Lattice constant a: theory against experiment

### USiO4 (I41/amd)
| source | value | notes |
|---|---|---|
| DFT-PBEsol | 6.95 Å | calculated |
| lab | 6.995 Å | coffinite (zircon type), hydrothermally grown, X-ray powder diffraction |
| lab | 6.979 Å | coffinite, synthetic |

### ThPb3 (Pm-3m)
| source | value | notes |
|---|---|---|
| DFT-r2SCAN | 4.895 Å | calculated |
| lab | 4.855 Å | L12, X-ray powder diffraction |
| lab | 4.856 Å | compiled from Ferro |

### LaNi2Si2 (I4/mmm)
| source | value | notes |
|---|---|---|
| DFT-r2SCAN | 4.095 Å | calculated |
| DFT-PBEsol | 4.075 Å | calculated |
| DFT-PBE | 4.121 Å | calculated |
| lab | 4.112 Å | polycrystal, Guinier powder X-ray diffraction |
| lab | 4.111 Å | BaAl4 type |

### kiddcreekite Cu6SnWS8
| source | value | notes |
|---|---|---|
| DFT-r2SCAN | 10.81 Å | calculated |
| lab | 10.818 Å | kiddcreekite, cubic |

### SrZrN2 (R-3m)
| source | value | notes |
|---|---|---|
| DFT-r2SCAN | 3.376 Å | calculated |
| DFT (LDA) | 3.322 Å | calculated |
| DFT-PBEsol | 3.347 Å | calculated |
| lab | 3.373 Å | powder X-ray diffraction |

### HgTl (Pm-3m)
| source | value | notes |
|---|---|---|
| DFT-PBEsol | 3.751 Å | calculated |
| DFT-r2SCAN | 3.83 Å | calculated |
| lab | 3.715 Å | diffraction |

### YNi2Si2 (I4/mmm)
| source | value | notes |
|---|---|---|
| DFT-PBE | 3.97 Å | calculated |
| DFT-r2SCAN | 3.948 Å | calculated |
| DFT-PBEsol | 3.925 Å | calculated |
| lab | 3.963 Å | powder X-ray diffraction |
| lab | 3.959 Å | diffraction |
| lab | 3.955 Å | powder, X-ray diffraction |

### NiAs-type RhTe
| source | value | notes |
|---|---|---|
| DFT-PBEsol | 4.008 Å | calculated |
| lab | 3.99 Å | NiAs type |
| lab | 3.987 Å | NiAs type, 298 K |

### zinc-blende InP (F-43m)
| source | value | notes |
|---|---|---|
| DFT-r2SCAN | 5.905 Å | calculated |
| DFT-PBEsol | 5.878 Å | calculated |
| DFT-PBE | 5.959 Å | calculated |
| lab | 5.86 Å | single crystal, 300 K |
| lab | 5.869 Å | zincblende, table headed low temperature |

### BaSb2O6 (P-31m)
| source | value | notes |
|---|---|---|
| DFT-PBE | 5.39 Å | calculated |
| DFT-r2SCAN | 5.322 Å | calculated |
| DFT-PBEsol | 5.335 Å | calculated |
| lab | 5.3 Å | PbSb2O6 type |
| lab | 5.304 Å | lower of two quoted experimental values |

### L10 AuCu (P4/mmm)
| source | value | notes |
|---|---|---|
| DFT-r2SCAN | 2.852 Å | calculated |
| DFT-PBE | 2.858 Å | calculated |
| DFT-PBEsol | 2.824 Å | calculated |
| lab | 2.8 Å | X-ray diffraction |

### Ca2Pt3O8 (R-3m)
| source | value | notes |
|---|---|---|
| DFT (LDA) | 6.192 Å | calculated |
| DFT-PBE | 6.293 Å | calculated |
| lab | 6.196 Å | diffraction |